Calculations on LiBF4 (I-4) with HSE06 yield a cell volume per atom of 15.9 Å^3/atom. In experiments on LiBF4 (P3121), the volume is 12.67 Å³/atom (200 K, diffraction).
With r2SCAN, we obtain for Ni2P4PtTh3 (I-42d) a cell volume per atom of 19.2 Å^3/atom.